Calculations on Cd2PCl (R-3m) with PET-OMat-S (machine-learned potential) yield a volume of 23.2 Å³ per atom.
Calculations on PtHfSe₄ (P2/m) (+1.5% uniaxial strain parallel to [001]) with PBE+D3(BJ) (remark: doubtful: the gap is so narrow that the bands may be crossed or inverted) yield a calculated smallest direct gap of 0.511 eV.
With PBE+D3(BJ), we obtain for 1T-TiSe₂ (+1.5% (0001) biaxial strain, out-of-plane dimension fixed) a lowest optical phonon at the zone centre (negative if imaginary) of 139.1 cm⁻¹.
Calculations on NiSi (Pmmn) (-1.2% uniaxial strain parallel to [010]) with PET-OMat-S (machine-learned potential) (remark: without LO-TO splitting) yield a top optical phonon of 411 cm⁻¹. In the lab, NiSi (Pnma) shows a highest zone-centre phonon of 398 cm⁻¹ (film, Raman scattering at room temperature).
Calculations on CoRh (R-3m) (+2% uniaxial strain parallel to [11-20]) with DFT (PBE) yield a volume of 13.0 Å³ per atom.
With PBE+D3(BJ), we obtain for Ga₅CuSe₈ (P-42m) a calculated smallest direct gap of 0.617 eV.
Calculations on Ru₂Co₃Si₁₀ (I4/mmm) with DFT (r2SCAN) yield a density of states within about 0.4 eV of the Fermi level of 0.381 states/eV per atom.
With r²SCAN+D3(BJ), we obtain for AlGa₂NAs₂ (P3m1) a density of states within about 0.2 eV of the Fermi level of 0.045 states/eV per atom.
Calculations on MnCrTi2 (Fm-3m) with MACE-MPA-0 (machine-learned potential) yield a bulk modulus of 147 GPa.
With DFT (r2SCAN), we obtain for ordered YSc₂.₅In₀.₅N₄ (Cmmm) (+1.5% [010]/[001] shear strain) an energy relative to the unstrained cell of 1.283 meV/atom and a shear stress of 2.196 GPa.
Calculations on cubic perovskite SnPbO₃ with DFT (PBE) yield a volume of 14.2 Å³ per atom. In experiments on SnPbO3 (Fd-3m), the volume is 15.39 Å³/atom (diffraction).
Calculations on TlScCs₂Cl₆ (Fm-3m) ((001) biaxial strain, ε = +0.8%) with DFT (LDA) yield a mean electron mass of 1.28 electron masses.